Calculated properties

tetragonal Pb$_{2}$RbBr$_{5}$ [I4/mcm], geometry from r2SCAN plus rVV10 nonlocal correlation; B3LYP; calculated least direct gap 4.33 eV [observed: optical gap 3.51 eV (tetragonal layered, powder, optical absorption spectroscopy)]
orthoferrite YFO; r²SCAN0; lattice constant a 5.561 Å; lattice constant b 7.579 Å; lattice constant c 5.260 Å [observed: a = 5.588, b = 7.595, c = 5.274 Å (diffraction, on the paper's own axes)]